Simulation summary

## EuRh<sub>6</sub>Pb<sub>6</sub> [Cmcm, orthorhombic]
PBE+U results
formation enthalpy: -0.1 eV/atom

## cubic antiperovskite Ca<sub>3</sub>SnO
DFT (PBEsol) results
formation enthalpy: -1.7 eV/atom

## FeNiSi<sub>4</sub> [P4/mmm, tetragonal]
LAK results
formation enthalpy: 0.0 eV/atom

## Ca<sub>3</sub>Ag<sub>3</sub>PAs<sub>2</sub> [P-6, hexagonal]
r²SCAN+D3(BJ) results
formation enthalpy: -0.9 eV/atom

## NaTiO2 [R3m]
LAK results
remark: doubtful: it includes the strain energy of another functional's geometry
formation enthalpy: -2.7 eV/atom

## ZrSSe [P3m1, trigonal]
PET-OMat-S+D3(BJ) (machine-learned potential) results
formation enthalpy: -1.5 eV/atom

## Ti<sub>2</sub>NbCN<sub>2</sub> [P3m1, trigonal]
AM05 results
remark: doubtful: it includes the strain energy of another functional's geometry
formation enthalpy: -1.4 eV/atom

## SbNbTe<sub>4</sub> [Cmmm, orthorhombic]
DFT-LDA results
formation enthalpy: 0.0 eV/atom

## PtCu<sub>5</sub>Al<sub>6</sub> [Pmmm, orthorhombic]
rev-vdW-DF2 results
remark: doubtful: it includes the strain energy of another functional's geometry
formation enthalpy: -0.3 eV/atom

## VMoN<sub>2</sub> [P-3m1, trigonal]
r2SCAN meta-GGA results
remark: doubtful: the cell's symmetry or starting geometry may have kept it from a lower structure
formation enthalpy: -0.9 eV/atom

## KFe<sub>2</sub>As<sub>2</sub> [I4/mmm, tetragonal]
DFT-LDA results
remark: doubtful: it includes the strain energy of another functional's geometry
formation enthalpy: -0.3 eV/atom

## Hf4PtS2Se8 [P3m1]
optB86b-vdW results
remark: doubtful: it includes the strain energy of another functional's geometry
formation enthalpy: -1.2 eV/atom

## A15 Mo3Ga [Pm-3n]
MACE-MPA-0 (machine-learned potential) results
formation enthalpy: -0.2 eV/atom
expt.: formation enthalpy -66.4 kJ/mol (powder, high-temperature direct synthesis calorimetry)

## Pb<sub>2</sub>AlTaO<sub>6</sub> [P4/mmm, tetragonal]
r2SCAN meta-GGA results
formation enthalpy: -2.5 eV/atom

## MgRuO<sub>3</sub> [R-3, rhombohedral]
DFT (PBE) results
formation enthalpy: -1.6 eV/atom

## ordered GeSe<sub>0.75</sub>Te<sub>0.25</sub> [Pm, monoclinic]
r²SCAN+rVV10 results
formation enthalpy: -0.2 eV/atom

## Hf6AlSiC4 [P-6m2]
DFT (PBE) results
formation enthalpy: -0.9 eV/atom

## SnCdO2 [P4mm]
DFT-LDA results
remark: doubtful: it relaxed to a cell whose proportions differ from the given one's by over 8%
formation enthalpy: -1.3 eV/atom

## CdHgSe2 [R3m]
DFT (PBEsol) results
formation enthalpy: -0.4 eV/atom

## Ti<sub>2</sub>Fe<sub>4</sub>PbC [R-3m, rhombohedral]
DFT (PBE) results
remark: doubtful: it includes the strain energy of another functional's geometry
formation enthalpy: 0.4 eV/atom

## Cd7S2Se5 [R-3m]
MACE-MPA-0 (machine-learned potential) results
formation enthalpy: -0.5 eV/atom

## ordered Sc<sub>2</sub>Se<sub>1.5</sub>Te<sub>1.5</sub> [Cm, monoclinic]
DFT-LDA results
formation enthalpy: -1.4 eV/atom

## HfTi2SiO8 [Pmm2]
DFT (PBEsol) results
formation enthalpy: -3.1 eV/atom

## ordered Ga<sub>0.5</sub>In<sub>0.25</sub>Al<sub>0.25</sub>As [P3m1, trigonal]
DFT-LDA results
formation enthalpy: -0.3 eV/atom

## BaHf<sub>3</sub>O<sub>6</sub> [P4/mmm, tetragonal]
SevenNet-0 (machine-learned potential) results
formation enthalpy: -2.9 eV/atom

## Ta4NbC5 [C2/m]
DFT (PBEsol) results
formation enthalpy: -0.7 eV/atom

## CaMgCl<sub>4</sub> [C2/m, monoclinic]
PBE+D3(BJ) results
formation enthalpy: -2.3 eV/atom

## MnRu<sub>3</sub> [Pmmm, orthorhombic]
MACE-MPA-0 (machine-learned potential) results
formation enthalpy: 0.1 eV/atom

## HfSiO<sub>4</sub> [P2, monoclinic]
BLYP results
remark: doubtful: it includes the strain energy of another functional's geometry
formation enthalpy: -3.2 eV/atom
expt.: HfSiO4 (I41/amd): formation enthalpy -2050 kJ/mol (powder, 298 K, drop solution calorimetry)

## Cs<sub>4</sub>BiTaCl<sub>12</sub> [R-3m, rhombohedral]
WC results
formation enthalpy: -1.9 eV/atom

## anatase HfO<sub>2</sub> [I4<sub>1</sub>/amd, tetragonal]
revPBE results
remark: doubtful: it includes the strain energy of another functional's geometry
formation enthalpy: -3.3 eV/atom
expt.: HfO2 (monoclinic, P21/c): formation enthalpy -1144.7 kJ/mol (298 K)

## SnS<sub>2</sub> [I-42d, tetragonal]
PBE+D3(BJ) results
formation enthalpy: -0.4 eV/atom
expt.: SnS2 (hexagonal, P-3m1): formation enthalpy -153.6 kJ/mol (298.15 K)